| Crystal | Symmetry | experiment | Functional | Result |
|---|---|---|---|---|
| barium mercury tantalum oxide Ba₃HgTa₂O₉ | P3̄c1, trigonal | - | r2SCANh | average volume per atom 14.7 Å^3/atom |
| tantalum oxide nitride | Pca2₁, orthorhombic | - | r2SCAN | magnetic moment 0.00 μ_B/atom |
| hafnium sulfide Hf₄S | P6₃/mmc, hexagonal | - | r2SCAN+rVV10 | density 12.12 g/cm³; energy relative to competing phases 43 meV per atom; cohesive energy 6.64 eV/atom; D(EF) 0.59 per eV per atom |
| beryllium orthosilicate | Imma, orthorhombic | Be2SiO4 (R-3): bulk modulus = 212.8 GPa (isotropic average of measured elastic constants) | r2SCAN | K0 244 GPa |